Computed values

Compound & Symmetry & System & Method & Result & measured \\
\hline
Mn2CoZn & #99 & +1.5% biaxial strain in the (100) plane & DFT (r2SCAN) & lattice constant c 6.109 Å; density 7.117 g/cm³; mean distance to the nearest neighbour 2.537 Å; shortest distance from Co to its first shell of neighbours 2.467 Å; longest distance from Co to its first shell of neighbours 3.072 Å; strain normal to the (100) plane -1.489 % & - \\
AgAl3As2Te2 & #115 & -0.8% biaxial strain in the (100) plane & DFT (r2SCAN) & lattice constant c 12.31 Å; density 4.684 g/cm³; mean distance to the nearest neighbour 2.545 Å; shortest distance from Ag to its first shell of neighbours 2.756 Å; longest distance from Ag to its first shell of neighbours 2.762 Å; strain normal to the (100) plane 0.559 % & - \\
D022 vanadium trialuminide & - & -1.6% uniaxial strain along [100] & DFT (r2SCAN) & lattice constant c 8.258 Å; density 3.821 g/cm³; mean distance to the nearest neighbour 2.635 Å; shortest distance from Al to its first shell of neighbours 2.635 Å; longest distance from Al to its first shell of neighbours 2.801 Å; mean transverse strain 0.416 % & unstrained VAl3 (I4/mmm): a = 3.78, c = 8.321 Å (diffraction) \\
SnSiO4 & #82 & -1.2% uniaxial strain along [100] & hybrid DFT (HSE06) & lattice constant c 7.884 Å; density 3.195 g/cm³; mean distance to the nearest neighbour 1.672 Å; shortest distance from O to its first shell of neighbours 1.621 Å; longest distance from O to its first shell of neighbours 1.622 Å; mean transverse strain 0.117 % & - \\